Y3Ge4Br (space group Pmmn, no. 59) by r²SCAN+rVV10 => formation enthalpy -1.00 eV/atom
Ti25Mo5N29 (space group P4) by DFT (r2SCAN) => formation enthalpy -1.71 eV/atom
Zr2HfN3 (space group I4/mmm, no. 139) by r²SCAN+rVV10 => formation enthalpy -2.01 eV/atom
YRbO2 (space group R-3m, no. 166) by r²SCAN+rVV10 => formation enthalpy -3.02 eV/atom
Ca2GeSiN4 (space group I-4, no. 82) by DFT-PBEsol => formation enthalpy -1.05 eV/atom
Be3LaH9 (space group P1, no. 1) by DFT (r2SCAN) => formation enthalpy -0.25 eV/atom
ZrBeTe (space group P-3m1, no. 164) by r²SCAN+rVV10 => formation enthalpy -0.53 eV/atom
Ag2Hg2PdF18 (space group P-3) by r²SCAN+rVV10 => formation enthalpy -1.19 eV/atom
Heusler SnNi2Mg by DFT (r2SCAN) => formation enthalpy -0.23 eV/atom
Nb2Ti2Mg5C3O6 (space group P-3m1, no. 164) by r²SCANh => formation enthalpy -2.23 eV/atom
BaO3 (space group Aea2, no. 41) by DFT (r2SCAN) => formation enthalpy -1.47 eV/atom
Sc3NbP4 (space group Pm-3m) by DFT (r2SCAN) => formation enthalpy -1.44 eV/atom
Au6Pd17Ti3Mg2 (space group P4/mmm, no. 123) by DFT (r2SCAN) => formation enthalpy -0.47 eV/atom
CuBiS2 (space group C2/m, no. 12) by r²SCAN+D4 => formation enthalpy -0.34 eV/atom; vs experimental value: CuBiS2 (Pnma): formation enthalpy -138.2 kJ/mol, or -0.3581 eV/atom (298 K, EMF)
ScAs5O14 (space group P21, no. 4) by DFT (r2SCAN) => formation enthalpy -1.55 eV/atom
NbTa12Lu3O36 (space group Pm, no. 6) by DFT (r2SCAN) => formation enthalpy -3.18 eV/atom
Cs2Sr3Ti4O13H2 (space group Fmm2, no. 42) by r²SCAN+rVV10 => formation enthalpy -2.94 eV/atom
TiO2 (space group I4/m, no. 87) by DFT (r2SCAN) => formation enthalpy -3.28 eV/atom; vs experimental value: TiO2 (phase not stated): formation enthalpy -939.7 kJ/mol (298.15 K)
TiHf4Sc2RbN8 (space group R-3m, no. 166) by DFT (r2SCAN) => formation enthalpy -1.84 eV/atom
Magnéli phase V5O9 by DFT (r2SCAN) => formation enthalpy -2.67 eV/atom; vs experimental value: formation enthalpy -3380.4 kJ/mol (298 K)
OsRe4Ta4Ti (space group R-3m, no. 166) by DFT (r2SCAN) => formation enthalpy -0.53 eV/atom
GaTi2O (space group P63/mmc, no. 194) by DFT (r2SCAN) => formation enthalpy -1.59 eV/atom
B1 BaO by DFT (r2SCAN) => formation enthalpy -2.77 eV/atom; vs experimental value: formation enthalpy -548 kJ/mol, or -2.84 eV/atom (quoted experimental value)
Nd2MgPd2 (space group P4/mbm) by DFT (r2SCAN) => formation enthalpy -0.73 eV/atom